At the r2SCAN meta-GGA level, SrCu4F12 (Im-3) (remark: metallic, and in good metals electrons carry most of the heat) shows a ratio of bulk to shear moduli (K/G) of 0.99, a longitudinal speed of sound of 4.89 km/s, a v_t of 3.21 km/s, a v_m of 3.52 km/s, a Debye temperature (Θ_D) of 444 K and a minimal lattice thermal conductivity (k_min) of 1.1 W m⁻¹ K⁻¹.
According to r2SCAN meta-GGA, InZr₄AsN₂ (P6̄m2, no. 187) (remark: metallic, and in good metals electrons carry most of the heat) has a ratio of bulk to shear moduli (K/G) of 1.65, a longitudinal speed of sound of 6.19 km/s, a v_t of 3.58 km/s, a v_m of 3.98 km/s, a Debye temperature (Θ_D) of 463 K and a minimal lattice thermal conductivity (k_min) of 1.1 W m⁻¹ K⁻¹.
According to r2SCAN meta-GGA, Bi₂YbO₄Br (P4/mmm, no. 123) has a ratio of bulk to shear moduli (K/G) of 1.77, a longitudinal speed of sound of 3.87 km/s, a v_t of 2.20 km/s, a v_m of 2.44 km/s, a Debye temperature (Θ_D) of 282 K and a minimal lattice thermal conductivity (k_min) of 0.69 W m⁻¹ K⁻¹.
At the r2SCAN+rVV10 level, AgLaSrSe₂S (Cmcm, no. 63) shows a ratio of bulk to shear moduli (K/G) of 2.10, a longitudinal speed of sound of 3.89 km/s, a v_t of 2.10 km/s, a v_m of 2.34 km/s, a Debye temperature (Θ_D) of 235 K and a minimal lattice thermal conductivity (k_min) of 0.51 W m⁻¹ K⁻¹.
At the r2SCAN meta-GGA level, CuBSe₂ (Pna2₁, no. 33) shows a ratio of bulk to shear moduli (K/G) of 1.73, a longitudinal speed of sound of 5.47 km/s, a v_t of 3.13 km/s, a v_m of 3.47 km/s, a Debye temperature (Θ_D) of 403 K and a minimal lattice thermal conductivity (k_min) of 0.99 W m⁻¹ K⁻¹.
According to r2SCAN meta-GGA, LaGa₃B₄O₁₂ (R32, no. 155) has a ratio of bulk to shear moduli (K/G) of 2.97, a longitudinal speed of sound of 7.46 km/s, a v_t of 3.59 km/s, a v_m of 4.04 km/s, a Debye temperature (Θ_D) of 560 K and a minimal lattice thermal conductivity (k_min) of 1.8 W m⁻¹ K⁻¹.
According to r2SCAN+rVV10, As₂P (Cm, no. 8) has a ratio of bulk to shear moduli (K/G) of 1.45, a longitudinal speed of sound of 3.68 km/s, a v_t of 2.20 km/s, a v_m of 2.44 km/s, a Debye temperature (Θ_D) of 255 K and a minimal lattice thermal conductivity (k_min) of 0.56 W m⁻¹ K⁻¹.
According to r2SCAN+rVV10, AuIr₂La₄ (R3̄m, no. 166) (remark: metallic, and in good metals electrons carry most of the heat) has a ratio of bulk to shear moduli (K/G) of 2.39, a longitudinal speed of sound of 2.58 km/s, a v_t of 1.34 km/s, a v_m of 1.50 km/s, a Debye temperature (Θ_D) of 143 K and a minimal lattice thermal conductivity (k_min) of 0.30 W m⁻¹ K⁻¹.
According to r2SCAN meta-GGA, Pd₁₂Ca₂P₇ (P3̄, no. 147) (remark: metallic, and in good metals electrons carry most of the heat) has a ratio of bulk to shear moduli (K/G) of 4.20, a longitudinal speed of sound of 4.84 km/s, a v_t of 2.06 km/s, a v_m of 2.33 km/s, a Debye temperature (Θ_D) of 277 K and a minimal lattice thermal conductivity (k_min) of 0.80 W m⁻¹ K⁻¹.
According to r2SCAN meta-GGA, Ag2SiS3 (Cc) has a ratio of bulk to shear moduli (K/G) of 4.16, a longitudinal speed of sound of 4.14 km/s, a v_t of 1.77 km/s, a v_m of 2.00 km/s, a Debye temperature (Θ_D) of 215 K and a minimal lattice thermal conductivity (k_min) of 0.56 W m⁻¹ K⁻¹.
According to r2SCAN meta-GGA, Al₄CuIrSr₂ (Amm2, no. 38) (remark: metallic, and in good metals electrons carry most of the heat) has a ratio of bulk to shear moduli (K/G) of 1.49, a longitudinal speed of sound of 4.67 km/s, a v_t of 2.78 km/s, a v_m of 3.08 km/s, a Debye temperature (Θ_D) of 328 K and a minimal lattice thermal conductivity (k_min) of 0.73 W m⁻¹ K⁻¹.
According to r2SCAN meta-GGA, CsCl-type RuPu (Pm3̄m, no. 221) (remark: metallic, and in good metals electrons carry most of the heat) has a ratio of bulk to shear moduli (K/G) of 5.86, a longitudinal speed of sound of 3.25 km/s, a v_t of 1.21 km/s, a v_m of 1.38 km/s, a Debye temperature (Θ_D) of 152 K and a minimal lattice thermal conductivity (k_min) of 0.43 W m⁻¹ K⁻¹.
At the r2SCAN+U level, FeBPO₆H₂ (P3₂21, no. 154) shows a ratio of bulk to shear moduli (K/G) of 2.47, a longitudinal speed of sound of 6.81 km/s, a v_t of 3.49 km/s, a v_m of 3.91 km/s, a Debye temperature (Θ_D) of 551 K and a minimal lattice thermal conductivity (k_min) of 1.7 W m⁻¹ K⁻¹.
According to r2SCAN+rVV10, GaInAg₂Te₂Se₂ (C2, no. 5) has a ratio of bulk to shear moduli (K/G) of 3.52, a longitudinal speed of sound of 3.43 km/s, a v_t of 1.56 km/s, a v_m of 1.76 km/s, a Debye temperature (Θ_D) of 171 K and a minimal lattice thermal conductivity (k_min) of 0.39 W m⁻¹ K⁻¹.
At the r2SCAN+rVV10 level, Al₂Si₂O₉H₄ (Cc, no. 9) shows a ratio of bulk to shear moduli (K/G) of 2.09, a longitudinal speed of sound of 5.56 km/s, a v_t of 3.00 km/s, a v_m of 3.35 km/s, a Debye temperature (Θ_D) of 472 K and a minimal lattice thermal conductivity (k_min) of 1.4 W m⁻¹ K⁻¹. Experimentally, Al2Si2O9H4 (P1) has a Debye temperature of 500 K (powder, calorimetric, adiabatic calorimetry). Experimentally, Al2Si2O9H4 (kaolinite, P1) has a longitudinal speed of sound of 5.51 km/s and a transverse speed of sound of 2.84 km/s.
At the r2SCAN meta-GGA level, Mg₅YBa₄ (P4/mmm, no. 123) (remark: metallic, and in good metals electrons carry most of the heat) shows a ratio of bulk to shear moduli (K/G) of 1.52, a longitudinal speed of sound of 3.38 km/s, a v_t of 2.00 km/s, a v_m of 2.22 km/s, a Debye temperature (Θ_D) of 196 K and a minimal lattice thermal conductivity (k_min) of 0.36 W m⁻¹ K⁻¹.
According to r2SCAN meta-GGA, Pt₇Sr₃Si₂ (R3̄m, no. 166) (remark: metallic, and in good metals electrons carry most of the heat) has a ratio of bulk to shear moduli (K/G) of 2.30, a longitudinal speed of sound of 4.04 km/s, a v_t of 2.12 km/s, a v_m of 2.37 km/s, a Debye temperature (Θ_D) of 265 K and a minimal lattice thermal conductivity (k_min) of 0.65 W m⁻¹ K⁻¹.
At the r2SCAN meta-GGA level, HfCu₂Se₂S (C2/m, no. 12) shows a ratio of bulk to shear moduli (K/G) of 2.18, a longitudinal speed of sound of 3.67 km/s, a v_t of 1.96 km/s, a v_m of 2.19 km/s, a Debye temperature (Θ_D) of 239 K and a minimal lattice thermal conductivity (k_min) of 0.57 W m⁻¹ K⁻¹.
At the r2SCAN+U level, NiLaO₃ (P4/mbm, no. 127) (remark: metallic, and in good metals electrons carry most of the heat) shows a ratio of bulk to shear moduli (K/G) of 1.88, a longitudinal speed of sound of 6.53 km/s, a v_t of 3.65 km/s, a v_m of 4.06 km/s, a Debye temperature (Θ_D) of 538 K and a minimal lattice thermal conductivity (k_min) of 1.5 W m⁻¹ K⁻¹. Experimentally, NiLaO3 (rhombohedral perovskite, R-3c) has a Debye temperature of 465 K (single crystal, calorimetric, specific heat).
According to r2SCAN meta-GGA, Ba(OH)Br (Pnma) has a ratio of bulk to shear moduli (K/G) of 2.24, a longitudinal speed of sound of 3.00 km/s, a v_t of 1.58 km/s, a v_m of 1.77 km/s, a Debye temperature (Θ_D) of 188 K and a minimal lattice thermal conductivity (k_min) of 0.44 W m⁻¹ K⁻¹.
According to r2SCAN meta-GGA, B-Nb₂O₅ has a ratio of bulk to shear moduli (K/G) of 1.92, a longitudinal speed of sound of 6.29 km/s, a v_t of 3.49 km/s, a v_m of 3.88 km/s, a Debye temperature (Θ_D) of 504 K and a minimal lattice thermal conductivity (k_min) of 1.4 W m⁻¹ K⁻¹.
According to r2SCAN meta-GGA, Mn3Fe5 (Cmmm) (remark: metallic, and in good metals electrons carry most of the heat) has a ratio of bulk to shear moduli (K/G) of 2.08, a longitudinal speed of sound of 5.17 km/s, a v_t of 2.80 km/s, a v_m of 3.12 km/s, a Debye temperature (Θ_D) of 402 K and a minimal lattice thermal conductivity (k_min) of 1.1 W m⁻¹ K⁻¹.
At the r2SCAN meta-GGA level, GaPdZr₆ (Pm3̄, no. 200) (remark: metallic, and in good metals electrons carry most of the heat) shows a ratio of bulk to shear moduli (K/G) of 2.63, a longitudinal speed of sound of 4.72 km/s, a v_t of 2.37 km/s, a v_m of 2.66 km/s, a Debye temperature (Θ_D) of 289 K and a minimal lattice thermal conductivity (k_min) of 0.70 W m⁻¹ K⁻¹.
At the r2SCAN meta-GGA level, ZnCuCa (Pnma, no. 62) (remark: metallic, and in good metals electrons carry most of the heat) shows a ratio of bulk to shear moduli (K/G) of 2.83, a longitudinal speed of sound of 4.16 km/s, a v_t of 2.04 km/s, a v_m of 2.29 km/s, a Debye temperature (Θ_D) of 254 K and a minimal lattice thermal conductivity (k_min) of 0.64 W m⁻¹ K⁻¹.
At the r2SCAN meta-GGA level, WSrBa₂O₆ (Fm3̄m, no. 225) shows a ratio of bulk to shear moduli (K/G) of 2.53, a longitudinal speed of sound of 5.15 km/s, a v_t of 2.62 km/s, a v_m of 2.94 km/s, a Debye temperature (Θ_D) of 347 K and a minimal lattice thermal conductivity (k_min) of 0.91 W m⁻¹ K⁻¹.
According to r2SCAN+rVV10, Ag2SnGeTe4 (Fmm2) has a ratio of bulk to shear moduli (K/G) of 2.85, a longitudinal speed of sound of 2.96 km/s, a v_t of 1.45 km/s, a v_m of 1.63 km/s, a Debye temperature (Θ_D) of 153 K and a minimal lattice thermal conductivity (k_min) of 0.33 W m⁻¹ K⁻¹.
At the r2SCAN+U level, Fe₂F₅·2H₂O (C2/c, no. 15) shows a ratio of bulk to shear moduli (K/G) of 2.05, a longitudinal speed of sound of 5.69 km/s, a v_t of 3.09 km/s, a v_m of 3.45 km/s, a Debye temperature (Θ_D) of 471 K and a minimal lattice thermal conductivity (k_min) of 1.4 W m⁻¹ K⁻¹.
According to r2SCAN+rVV10, In₆Se₃S₂ (R3̄m, no. 166) (remark: metallic, and in good metals electrons carry most of the heat) has a ratio of bulk to shear moduli (K/G) of 2.35, a longitudinal speed of sound of 3.37 km/s, a v_t of 1.76 km/s, a v_m of 1.97 km/s, a Debye temperature (Θ_D) of 200 K and a minimal lattice thermal conductivity (k_min) of 0.45 W m⁻¹ K⁻¹.
According to r2SCAN+rVV10, ZnSr₂SbAs (Cmc2₁, no. 36) has a ratio of bulk to shear moduli (K/G) of 1.42, a longitudinal speed of sound of 3.99 km/s, a v_t of 2.40 km/s, a v_m of 2.66 km/s, a Debye temperature (Θ_D) of 256 K and a minimal lattice thermal conductivity (k_min) of 0.51 W m⁻¹ K⁻¹.
According to r2SCAN meta-GGA, Li2CoSnS4 (Pc) has a ratio of bulk to shear moduli (K/G) of 2.21, a longitudinal speed of sound of 4.64 km/s, a v_t of 2.47 km/s, a v_m of 2.76 km/s, a Debye temperature (Θ_D) of 296 K and a minimal lattice thermal conductivity (k_min) of 0.70 W m⁻¹ K⁻¹.
According to r2SCAN meta-GGA, AlRu₂Ca₂ (Immm, no. 71) (remark: metallic, and in good metals electrons carry most of the heat) has a ratio of bulk to shear moduli (K/G) of 2.25, a longitudinal speed of sound of 5.26 km/s, a v_t of 2.78 km/s, a v_m of 3.11 km/s, a Debye temperature (Θ_D) of 336 K and a minimal lattice thermal conductivity (k_min) of 0.79 W m⁻¹ K⁻¹.
At the r2SCAN+rVV10 level, La₃Te₄Br (Pnma, no. 62) shows a ratio of bulk to shear moduli (K/G) of 1.92, a longitudinal speed of sound of 3.85 km/s, a v_t of 2.14 km/s, a v_m of 2.38 km/s, a Debye temperature (Θ_D) of 222 K and a minimal lattice thermal conductivity (k_min) of 0.45 W m⁻¹ K⁻¹.